KCaLuH₆ (potassium calcium lutetium hydride) (P-6m2) | optB86b-vdW (remark: doubtful) | effective mass of electrons: 0.71 m₀
B2PN (P-4m2) | DFT (PBE) | lowest optical phonon frequency at Γ (imaginary shown as negative): 411.3 cm-1
W₄AlC₃ (tungsten aluminum carbide) (P6₃/mmc) | DFT (PBE) | ρ: 13.54 g/cm^3 | average nearest-neighbor distance: 2.223 Å | lattice parameter a: 3.113 Å | cell length c: 23.33 Å | average first-shell bond length around the W site: 2.165 Å
NbZrN₂ (niobium zirconium nitride) (P4/mmm) | optB86b-vdW | computed energy band gap: 0.00 eV
TiTa2NbO8 (Immm), +1% uniaxial strain along [100] | PET-OMat-S (machine-learned potential) | strain energy: 0.621 meV atom⁻¹ | uniaxial stress (tension positive): 1.656 GPa
Sc₂PbTiO₆ (scandium lead titanium oxide) (P4/mmm) | SevenNet-0 (machine-learned potential) | ΔE_f: -2.18 eV atom⁻¹
WRe₂S₃Se₃, 2D form | DFT (r2SCAN) (remark: doubtful) | ionization energy: 4.68 eV
VSi4C4Sn (Imm2) | MACE-MPA-0 (machine-learned potential) (remark: without LO-TO splitting) | top zone-centre optical mode: 743 cm-1
Sn3SiO8 (R-3), +3% biaxial strain in the (10-10) plane, other dimensions held | PET-OMat-S (machine-learned potential) | strain energy: 26.56 meV atom⁻¹ | average in-plane stress (tensile positive): 12.44 GPa
NbVN2 (Pmm2) | DFT (PBEsol) | DOS within ~0.2 eV of E_F: 0.140 states/eV per atom
Al2PAs (R3m), -1.5% uniaxial strain along [11-20] | mBJ | computed minimum vertical band gap: 2.819 eV
Ta2Cr2TiC5 (I4/mmm) | DFT (r2SCAN) | volume: 10.4 Å3/atom
Ta4VCN4 (Cm) | DFT (r2SCAN) | lattice parameter a: 12.41 Å | b-axis length: 2.935 Å | cell length c: 5.817 Å | ρ: 13.26 g/cm^3 | average nearest-neighbor distance: 2.174 Å | angle between the a and c axes of the conventional cell: 95.26 degrees
CaCd₂ZnO₄ (calcium cadmium zinc oxide) (Amm2) | MACE-MPA-0 (machine-learned potential) | volume: 16.0 Å3/atom
AlIn (P4/mmm) | DFT (r2SCAN) | incompressibility: 54 GPa
Ba-Ag compound BaAg₅ (P6/mmm) | DFT (r2SCAN) | volume: 22.7 Å3/atom [experiment: volume = 22.42 Å³/atom (diffraction)]
Al₃Sb₂As (P3m1) | DFT (PBE) | directionally averaged hole effective mass (harmonic mean): 0.172 m₀
SnTiO₂S (P4/mmm) | SevenNet-0 (machine-learned potential) (remark: without LO-TO splitting) | top zone-centre optical mode: 351 cm-1
KLaHfTiO₆ (F-43m) | DFT (r2SCAN) (remark: doubtful) | effective mass of electrons: 0.67 m₀
CdZnSSe (Pmm2) | Stillinger-Weber (force field) | volume: 23.7 Å3/atom
CaFCl (P63/mmc), -1% biaxial strain in the (11-20) plane | DFT (LDA) | computed minimum vertical band gap: 5.231 eV
gallium nitride | PET-MAD-S 1.6 (machine-learned potential) | lowest optical phonon frequency at Γ (imaginary shown as negative): 142.0 cm-1
LiNiO2 (P4/mmm) | SevenNet-0 (machine-learned potential) | volume: 8.5 Å3/atom
Cd2AsCl (P3m1) | B3LYP | computed energy band gap: 0.00 eV